Simulation summary

orthorhombic Ta₃V₂C₅ (space group Immm) was studied in PET-MAD-S 1.6 (machine-learned potential), where its shear modulus (VRH average) equals 161.2 GPa and its E_VRH equals 397.2 GPa. Ti2CoAuGe2 (space group Pmn21) was studied in GGA-PBEsol (remark: doubtful), where its shear modulus (VRH average) equals 72.95 GPa, its E_VRH equals 191.2 GPa, its Voigt-Reuss-Hill Poisson ratio ν_VRH equals 0.310, its longitudinal acoustic velocity (polycrystalline average) equals 5.334 km/s, its transverse wave speed cT in a polycrystalline solid equals 2.797 km/s and its elastic-constant Debye temperature TD equals 379.8 K. Within rigid-ion Morse (force field), cubic SrSnO3 (space group Pm-3m) is found to have a shear modulus (VRH average) of 92.95 GPa, an E_VRH of 232.4 GPa, a c11 of 288.3 GPa, a c12 of 88.62 GPa, a c44 of 88.62 GPa and a Voigt-Reuss-Hill Poisson ratio ν_VRH of 0.250. Within SevenNet-l3i5 (machine-learned potential), monoclinic Hf₂MnAs₂ (space group Cm) is found to have a shear modulus (VRH average) of 35.16 GPa, an E_VRH of 92.82 GPa, a max. Γ phonon freq. (computed cell) of 258.9 cm^-1, an enthalpy of mixing ΔH_mix from the C2/m end members Mn₃As₂ and Hf₃As₂ of -80.10 meV atom⁻¹, a Voigt-Reuss-Hill Poisson ratio ν_VRH of 0.320 and a longitudinal acoustic velocity (polycrystalline average) of 3.539 km/s. orthorhombic Fe₂CoNiB₂ (space group Fmm2) was studied in PET-OMat-S (machine-learned potential), where its shear modulus (VRH average) equals 114.4 GPa, its E_VRH equals 294.0 GPa, its Voigt-Reuss-Hill Poisson ratio ν_VRH equals 0.285, its longitudinal acoustic velocity (polycrystalline average) equals 6.963 km/s, its transverse wave speed cT in a polycrystalline solid equals 3.816 km/s and its elastic-constant Debye temperature TD equals 612.5 K. Within MACE-MPA-0 (machine-learned potential), IrCoGeSi (space group P21) is found to have a shear modulus (VRH average) of 73.81 GPa, an E_VRH of 188.4 GPa, a Voigt-Reuss-Hill Poisson ratio ν_VRH of 0.276, a longitudinal acoustic velocity (polycrystalline average) of 4.630 km/s, a transverse wave speed cT in a polycrystalline solid of 2.574 km/s and an elastic-constant Debye temperature TD of 361.9 K. tetragonal BaCoNiAs₂ (space group I4̄m2) was studied in SevenNet-l3i5 (machine-learned potential), where its shear modulus (VRH average) equals 19.83 GPa, its E_VRH equals 53.65 GPa, its c11 equals 110.5 GPa, its c12 equals 33.11 GPa, its c13 equals 49.39 GPa and its c33 equals 69.46 GPa. Within DFT-LDA, rhombohedral NaAlSSe (space group R3m) is found to have a shear modulus (VRH average) of 39.75 GPa, an E_VRH of 98.05 GPa, a c11 of 135.2 GPa, a c12 of 40.54 GPa and a c13 of 27.76 GPa. Within MACE-MPA-0 (machine-learned potential), tetragonal TaCo₂Ag (space group P4/mmm) is found to have a shear modulus (VRH average) of 81.49 GPa, an E_VRH of 216.3 GPa, a c11 of 302.6 GPa, a c12 of 115.7 GPa, a c13 of 194.9 GPa and a c33 of 279.7 GPa. Within GGA-PBEsol, BaHfTe3 (space group Pnma) is found to have a shear modulus (VRH average) of 24.64 GPa and an E_VRH of 62.90 GPa. Within PBE+D3(BJ), rhombohedral BiSbSeTe₂ (space group R3m) is found to have a shear modulus (VRH average) of 24.50 GPa, an E_VRH of 60.76 GPa, a c11 of 82.73 GPa, a c12 of 20.02 GPa, a c13 of 26.36 GPa and a c33 of 48.21 GPa. rock-salt ZnO was studied in rigid-ion Morse (force field), where its shear modulus (VRH average) equals 114.2 GPa, its E_VRH equals 285.7 GPa, its c11 equals 326.5 GPa, its c12 equals 123.6 GPa, its c44 equals 123.6 GPa and its Voigt-Reuss-Hill Poisson ratio ν_VRH equals 0.251. Experimentally, ZnO (P63mc) has a Young's modulus of 124 GPa (298 K). Experimentally, ZnO (wurtzite, P63mc) has a Poisson's ratio of 0.356 (single crystal, average computed from measured stiffnesses). Experimentally, ZnO (zincite, P63mc) has a shear modulus of 46.8 GPa (298 K, isotropic average). monoclinic MgZn₃Si₄O₁₂ (space group C2) was studied in MACE-MPA-0 (machine-learned potential), where its shear modulus (VRH average) equals 51.42 GPa, its E_VRH equals 126.9 GPa, its max. Γ phonon freq. (computed cell) equals 1033 cm^-1, its Voigt-Reuss-Hill Poisson ratio ν_VRH equals 0.234, its longitudinal acoustic velocity (polycrystalline average) equals 6.285 km/s and its transverse wave speed cT in a polycrystalline solid equals 3.704 km/s. Within PET-MAD-S 1.6 (machine-learned potential), trigonal Y₂Ga₄ScAlN₈ (space group P3m1) is found to have a shear modulus (VRH average) of 34.51 GPa, an E_VRH of 96.21 GPa, a c11 of 247.3 GPa, a c12 of 93.35 GPa, a c13 of 98.92 GPa and a c33 of 289.1 GPa. Within PET-OMat-S (machine-learned potential), orthorhombic Ge₃Si₁₁ (space group Imm2) is found to have a shear modulus (VRH average) of 57.83 GPa, an E_VRH of 140.1 GPa, a Voigt-Reuss-Hill Poisson ratio ν_VRH of 0.211 and a Vickers hardness HV from an empirical formula of 8.732 GPa. Within PET-OMat-S (machine-learned potential), FeCoNi (space group C2/m) is found to have a shear modulus (VRH average) of 79.54 GPa and an E_VRH of 206.2 GPa. In the lab, FeCoNi (alloy, Fm-3m) shows a shear modulus of 65 GPa (isotropic average from single-crystal sound velocities). In the lab, FeCoNi (Fm-3m) shows a Young's modulus of 162 GPa (polycrystal). trigonal Al₂AsSb (space group P3m1) was studied in GGA-PBEsol, where its shear modulus (VRH average) equals 31.93 GPa, its E_VRH equals 81.50 GPa, its c11 equals 107.1 GPa, its c12 equals 41.24 GPa and its c13 equals 31.03 GPa. InGaSeTe (space group P3m1) was studied in PBE+D3(BJ), where its shear modulus (VRH average) equals 15.92 GPa, its E_VRH equals 39.98 GPa, its c11 equals 64.28 GPa, its c12 equals 19.72 GPa, its c13 equals 13.85 GPa and its c33 equals 34.63 GPa. Within GGA-PBE, Ga2Al3As4Sb (space group R3m) is found to have a shear modulus (VRH average) of 35.35 GPa, an E_VRH of 88.52 GPa, a c11 of 112.3 GPa, a c12 of 39.48 GPa, a c13 of 27.63 GPa and a c33 of 121.7 GPa. rock-salt HfN (space group Fm-3m) was studied in SevenNet-l3i5 (machine-learned potential), where its shear modulus (VRH average) equals 117.9 GPa, its E_VRH equals 307.2 GPa, its c11 equals 487.9 GPa, its c12 equals 145.3 GPa, its c44 equals 91.47 GPa and its Voigt-Reuss-Hill Poisson ratio ν_VRH equals 0.303. In the lab, it shows a shear modulus of 141 GPa (isotropic average), a Young's modulus of 464 GPa (NaCl type), a C11 of 679 GPa (295 K, neutron scattering), a C12 of 119 GPa (295 K, neutron scattering), a C44 of 150 GPa (rock salt) and a Poisson's ratio of 0.28 (sound velocity). Within SevenNet-0+D3(BJ) (machine-learned potential), monoclinic Sc₂GeSiO₇ (space group Cm) is found to have a shear modulus (VRH average) of 56.31 GPa, an E_VRH of 149.0 GPa, a max. Γ phonon freq. (computed cell) of 1054 cm^-1, a Voigt-Reuss-Hill Poisson ratio ν_VRH of 0.323, a longitudinal acoustic velocity (polycrystalline average) of 7.549 km/s and a transverse wave speed cT in a polycrystalline solid of 3.863 km/s. orthorhombic InGaPAs (space group I2₁2₁2₁) was studied in GGA-PBE, where its shear modulus (VRH average) equals 35.56 GPa, its E_VRH equals 89.20 GPa, its enthalpy of mixing ΔH_mix from the P4̄m2 end members In₂PAs and Ga₂PAs equals 9.253 meV atom⁻¹, its Voigt-Reuss-Hill Poisson ratio ν_VRH equals 0.254, its Vickers hardness HV from an empirical formula equals 5.370 GPa and its longitudinal acoustic velocity (polycrystalline average) equals 4.723 km/s. Within PET-OMAD-S (machine-learned potential), monoclinic YSc₂AlN₄ (space group C2/m) is found to have a shear modulus (VRH average) of 127.7 GPa, an E_VRH of 312.9 GPa, a Voigt-Reuss-Hill Poisson ratio ν_VRH of 0.225, a longitudinal acoustic velocity (polycrystalline average) of 8.661 km/s, a transverse wave speed cT in a polycrystalline solid of 5.162 km/s and an elastic-constant Debye temperature TD of 757.3 K. Within DFT-LDA, monoclinic TeSe (space group C2) is found to have a shear modulus (VRH average) of 23.68 GPa, an E_VRH of 59.05 GPa, a mixing energy relative to Te and Se in the P3121 structure of 1.404 meV atom⁻¹, a Voigt-Reuss-Hill Poisson ratio ν_VRH of 0.247, a longitudinal acoustic velocity (polycrystalline average) of 3.361 km/s and a transverse wave speed cT in a polycrystalline solid of 1.949 km/s. Within PET-OMat-S (machine-learned potential), orthorhombic Si₄SnGe₃ (space group Fmm2) is found to have a shear modulus (VRH average) of 44.89 GPa, an E_VRH of 110.0 GPa and an enthalpy of mixing ΔH_mix from the Pmma end members SiGe and SiSn of 7.922 meV atom⁻¹. Within GGA-PBEsol, GaSb is found to have a shear modulus (VRH average) of 30.98 GPa, an E_VRH of 77.33 GPa, a c11 of 80.30 GPa, a c12 of 36.59 GPa, a c44 of 39.14 GPa and a Voigt-Reuss-Hill Poisson ratio ν_VRH of 0.248. Measurements on it find a shear modulus of 34.2 GPa (isotropic average of measured elastic constants), a Young's modulus of 85 GPa (polycrystal, 298 K), a C11 of 88.4 GPa (cubic, single crystal), a C12 of 40.3 GPa (at 298 K, from ultrasonic wave velocities), a C44 of 43.3 GPa (cubic, 298 K) and a Poisson's ratio of 0.3 (sphalerite). CoNi2SiGe5 (space group Imm2) was studied in MACE-MPA-0 (machine-learned potential), where its shear modulus (VRH average) equals 40.64 GPa, its E_VRH equals 110.0 GPa, its max. Γ phonon freq. (computed cell) equals 280.5 cm^-1, its enthalpy of mixing ΔH_mix from the Immm end members CoNi₂Si₆ and CoNi₂Ge₆ equals 15.98 meV atom⁻¹, its Voigt-Reuss-Hill Poisson ratio ν_VRH equals 0.354 and its longitudinal acoustic velocity (polycrystalline average) equals 5.131 km/s. tetragonal In₅As₂Sb₃ (space group I4̄m2) was studied in PET-OMAD-S (machine-learned potential), where its shear modulus (VRH average) equals 21.66 GPa, its E_VRH equals 56.13 GPa, its c11 equals 79.51 GPa, its c12 equals 22.27 GPa, its c13 equals 36.41 GPa and its c33 equals 63.25 GPa. Within EAM (force field), trigonal CoCu (space group P3̄m1) is found to have a shear modulus (VRH average) of 56.61 GPa, an E_VRH of 150.3 GPa, a c11 of 250.7 GPa, a c12 of 108.8 GPa, a c13 of 83.03 GPa and a c33 of 253.2 GPa. Within MACE-MPA-0 (machine-learned potential), RuCu4Al10 (space group R-3m) is found to have a shear modulus (VRH average) of 45.84 GPa, an E_VRH of 119.2 GPa, a c11 of 162.8 GPa, a c12 of 68.58 GPa, a c13 of 65.41 GPa and a c33 of 172.0 GPa. Within PBE+D3(BJ), In2TeS (space group P3m1) is found to have a shear modulus (VRH average) of 13.98 GPa, an E_VRH of 35.65 GPa, a c11 of 58.33 GPa, a c12 of 19.49 GPa, a c13 of 14.46 GPa and a c33 of 33.88 GPa. Within PET-MAD-S 1.6+D3(BJ) (machine-learned potential), monoclinic Cd₃HgSeS₃ (space group Pm) is found to have a shear modulus (VRH average) of 14.17 GPa, an E_VRH of 39.31 GPa, a max. Γ phonon freq. (computed cell) of 290.8 cm^-1 and an enthalpy of mixing ΔH_mix from the Pm end members Cd₃HgSe₄ and Cd₃HgS₄ of 9.065 meV atom⁻¹.